Sn₂Ge₅Si (P3m1) was studied in PET-MAD-S 1.6 (machine-learned potential), where its formation energy from the elements equals 0.08 eV atom⁻¹.
PVC₂ (P6₃mc) was studied in PBE (remark: doubtful: it includes the strain energy of another functional's geometry), where its formation energy from the elements equals 0.29 eV atom⁻¹.
TiIr4Al (F-43m) was studied in PBEsol, where its formation energy from the elements equals -0.17 eV atom⁻¹.
Within PET-OMat-S (machine-learned potential), SnPbSi₁₄ (P4̄2m) is found to have a formation energy from the elements of 0.13 eV atom⁻¹.
KLiTaNbO₆ (R3) was studied in PBE (remark: doubtful: it includes the strain energy of another functional's geometry), where its formation energy from the elements equals -2.61 eV atom⁻¹.
Within PBE, Hf₂ZrTiO₈ (Amm2) is found to have a formation energy from the elements of -3.30 eV atom⁻¹.
TaMo₂B₆ (P6/mmm) was studied in PBEsol, where its formation energy from the elements equals -0.46 eV atom⁻¹.
Within LDA, VSnSe₄ (P3̄m1) (FM state) is found to have a formation energy from the elements of -0.43 eV atom⁻¹.
Within PET-OMat-S (machine-learned potential), GaAlNSb (R3m) is found to have a formation energy from the elements of -0.07 eV atom⁻¹.
NiPt (P6̄m2) was studied in PBE, where its formation energy from the elements equals -0.01 eV atom⁻¹. Measurements on NiPt (P4/mmm) find a formation enthalpy of -19 kJ/mol (298 K, calorimetry).
Within PBE, Hf₂ZrNbO₈ (P4̄m2) (remark: doubtful: it includes the strain energy of another functional's geometry) is found to have a formation energy from the elements of -3.20 eV atom⁻¹.
SnPb₂CGe₂ (I4̄m2) was studied in AM05 (remark: doubtful: it includes the strain energy of another functional's geometry), where its formation energy from the elements equals 0.71 eV atom⁻¹.
Sr₂ZrNbO₆ (P4/mmm) was studied in LDA, where its formation energy from the elements equals -3.62 eV atom⁻¹.
Mg4Cu3O7 (R-3m) was studied in r2SCAN, where its formation energy from the elements equals -1.91 eV atom⁻¹.
In₂GaAl₃N₆ (Cm) was studied in TPSS (remark: doubtful: it includes the strain energy of another functional's geometry), where its formation energy from the elements equals -0.75 eV atom⁻¹.
MgPbSSe (R3m) was studied in PBEsol, where its formation energy from the elements equals -0.91 eV atom⁻¹.
InSc₂AlN₄ (I4̄m2) was studied in revTPSS (remark: doubtful: it includes the strain energy of another functional's geometry), where its formation energy from the elements equals -1.14 eV atom⁻¹.
Zr2SSe3 (P3m1) was studied in r2SCAN (remark: doubtful: it includes the strain energy of another functional's geometry), where its formation energy from the elements equals -1.44 eV atom⁻¹.
Zr₂CrCN₂ (P3̄m1) was studied in PET-OMat-S (machine-learned potential), where its formation energy from the elements equals -1.05 eV atom⁻¹.
LiAu (P2/m) was studied in PBEsol, where its formation energy from the elements equals -0.43 eV atom⁻¹.
Within r2SCAN, Sr₂HfSiO₆ (Fm3̄m) is found to have a formation energy from the elements of -3.38 eV atom⁻¹.
SrCu₃Ru₄O₁₂ (Im3̄) was studied in vdW-DF-C09 (remark: doubtful), where its formation energy from the elements equals -1.36 eV atom⁻¹.
YSc₂N₃ (P3̄m1) was studied in SevenNet-l3i5 (machine-learned potential), where its formation energy from the elements equals -1.83 eV atom⁻¹.
TaWCo₄ (F4̄3m) was studied in r2SCAN (remark: doubtful: it includes the strain energy of another functional's geometry), where its formation energy from the elements equals -0.02 eV atom⁻¹.
Within SevenNet-0 (machine-learned potential), Sr₃CaHF₇ (Amm2) is found to have a formation energy from the elements of -3.47 eV atom⁻¹.
GeZrO₄ (R3̄m) was studied in r2SCAN, where its formation energy from the elements equals -2.40 eV atom⁻¹.
Within SCAN, Li₂SnMoO₆ (R3) (remark: doubtful: it includes the strain energy of another functional's geometry) is found to have a formation energy from the elements of -2.14 eV atom⁻¹.
Within PBE, Pt₂PdNiSi₄ (Pm) is found to have a formation energy from the elements of -0.59 eV atom⁻¹.
AgCu₂ (P3̄m1) was studied in vdW-DF-cx, where its formation energy from the elements equals 0.13 eV atom⁻¹.
Within revPBE, InAlO₃ (R3c) (remark: doubtful: it includes the strain energy of another functional's geometry) is found to have a formation energy from the elements of -2.01 eV atom⁻¹.
TiTa₂Nb₅C₄ (P3m1) was studied in PBE (remark: doubtful: it includes the strain energy of another functional's geometry), where its formation energy from the elements equals -0.57 eV atom⁻¹.
In₂PSb (R3m) was studied in PBEsol (remark: doubtful: it includes the strain energy of another functional's geometry), where its formation energy from the elements equals -0.09 eV atom⁻¹.